compound, space group, case, theory, remark, result, lab value
Pd, I4/mmm, -, MACE-MPA-0 (machine-learned potential), -, E − E_fcc 43.90 meV/atom, -
ZnSnO2, P4mm, at 4.5 GPa, rVV10, -, m_h* (harmonic average over directions) 0.610 m_0, -
VTaSe5, I4mm, at 4 GPa, DFT-r2SCAN, -, density of states within about 0.2 eV of the Fermi energy 0.579 states/eV per atom, -
6H-SiC, P63mc, started as P63mc (form 2), DFT-PBEsol, -, atomic volume 10.4 A^3/atom, "volume = 10.36 Å³/atom (6-layer polytype, diffraction)"
ZnSiSe3, Cm, at 1.5 GPa, rVV10, -, atomic volume 23.3 A^3/atom, -
Al2Cu2Ni, R3m, -, DFT-PBEsol, -, ρ_calc 6.347 g cm⁻³; mean nearest-neighbour (NN) spacing 2.504 Å; unit cell dimension a 2.684 Å; c-axis length 30.16 Å; average Ni-site bond length (12 nearest neighbors) 2.577 Å, -
AlGaN2, P3m1, -, PET-MAD-S 1.6 (machine-learned potential), -, bulk modulus K 195 GPa, -
W2NbTaS8, Pm, -, DFT-r2SCAN, -, average S-site bond length (3 nearest neighbors) 2.422 Å, -
HfZrO4, P21/m, -2% biaxial strain in the (001) plane, HSE06@PBE, -, theoretical band gap 6.17 eV, -
Sn2CoMnO6, R3, "biaxial ε_∥ = -2.4%, (0001) plane", DFT-PBE, -, total magnetic moment per atom 0.19 Bohr magnetons per atom, -
Al4PAs3, P-43m, +1% uniaxial strain along [001], DFT-PBEsol, -, ρ_calc 3.378 g cm⁻³; mean nearest-neighbour (NN) spacing 2.418 Å; d_min(Al–first shell) 2.396 Å; d_max from Al to its first coordination shell 2.454 Å; mean transverse strain ε_trans -0.333 %, -
SnMg2SiO6, Cm, -, DFT (LDA), doubtful: it includes the strain energy of another functional's geometry, formation enthalpy -2.61 eV/atom, -
IrRu2HfO8, Pmmm, "biaxial ε_∥ = +3%, (100) plane", DFT-PBEsol, -, density of states within about 0.4 eV of the Fermi energy 0.631 states/eV per atom, -
Pb5SnSi2, P3m1, at 6 GPa, DFT-PBE, -, density of states within about 0.2 eV of the Fermi energy 0.233 states/eV per atom, -
sinoite (Si2N2O), -, -, vdW-DF, doubtful, m_h* (harmonic average over directions) 4.118 m_0, -
InNaSe2, R-3m, -, DFT-PBE, -, atomic volume 24.9 A^3/atom, volume = 23.79 Å³/atom (diffraction)